compound	symmetry	case	functional	remark	result	experiment
Al3AsP2	P3m1	-	PBEsol+D3(BJ)	without LO-TO splitting	highest Γ-point phonon frequency 447 1/cm	-
O6Sc2SnZn	P-6m2	-	rigid-ion Morse (force field)	-	average volume per atom 12.3 Å³ per atom	-
La2O6TiY	P3m1	-	GGA-PBEsol	-	average volume per atom 13.7 Å³ per atom	-
K2NiF4-type O4RuSr2	-	-	GGA-PBEsol	-	density of states within about 0.2 eV of the Fermi energy 0.469 states/eV per atom	-
OP2Si2	Cmc21	biaxial ε_∥ = +2%, (001) plane	GGA-PBE	-	computed band-gap energy 1.60 eV	-
AlGaO3	Cm	under uniaxial strain of +1.6% in the [001] direction	HSEsol	-	computed lowest direct band-gap energy E_dir 5.077 eV	AlGaO3 (alloy, R-3c): band gap 6.45 eV (film, XPS energy-loss onset)
GaLuO3	Cm	-	GGA-PBEsol	-	minimum optical phonon frequency ω_min at the Γ point (imaginary modes negative) 86.37 1/cm; average ε_∞ 3.316; isotropically averaged refractive index n(λ → ∞) 1.821	-
Mn3SnN	R-3m	+0.8% biaxial strain in the (0001) plane	LDA	-	density of states within about 0.4 eV of the Fermi energy 0.625 states/eV per atom; largest on-site spin moment 2.980 μB	unstrained Mn3SnN (Pm-3m): ordered moment 2.5 μB (powder, for Mn, 250 K, neutron diffraction)
Cl2Li5PS4	Amm2	under uniaxial strain of +0.75% in the [010] direction	GGA-PBE	-	effective mass of electrons 1.25 mₑ	-
B2NSb	P-6m2	-	rev-vdW-DF2	doubtful	unit-cell parameter c 6.399 Å	-
InN5Sc3Y	R3m	-	MACE-MPA-0+D3(BJ) (machine-learned potential)	-	average volume per atom 12.1 Å³ per atom	-
CdGdHgPt	F-43m	under uniaxial strain of +0.8% in the [111] direction	SevenNet-l3i5 (machine-learned potential)	-	energy relative to the unstrained structure 0.140 meV atom⁻¹; uniaxial stress (+ tensile, − compressive) 0.242 GPa	-